DFT results

## orthorhombic strontium thiogallate (space group #70)
PBE0 results
ε<sub>s</sub>: 9
experimental value: static permittivity 14 (orthorhombic)

## aragonite (calcium carbonate)
r2SCAN+D4 results
ε<sub>s</sub>: 9
experimental value: static permittivity 8.67 (aragonite, at 1 MHz)

## columbite magnesium niobate
B3LYP results
ε<sub>s</sub>: 23
experimental value: static permittivity 21.4 (ceramic, at microwave frequencies)

## wurtzite cadmium sulfide (space group #186)
r2SCAN0 results
ε<sub>s</sub>: 8
experimental value: static permittivity 9.53 (single crystal, SAW substrate)

## double perovskite Ca<sub>2</sub>InNbO<sub>6</sub>
revPBE results
ε<sub>s</sub>: 38
experimental value: Ca(In0.5Nb0.5)O3 (alloy, perovskite): static permittivity 30 (ceramic, microwave frequency)

## YAG (Y3Al5O12) (space group Ia-3d)
LDA results
ε<sub>s</sub>: 11
experimental value: static permittivity 10.6 (garnet, single crystal, 289 K, at 20.2 GHz)

## cubic perovskite barium zirconate
r2SCANh results
ε<sub>s</sub>: 50
experimental value: static permittivity 40 (perovskite, ceramic)

## gamma-copper(I) iodide
PBE results
ε<sub>s</sub>: 8
experimental value: static permittivity 6.5 (experimental value quoted from Hanson et al.)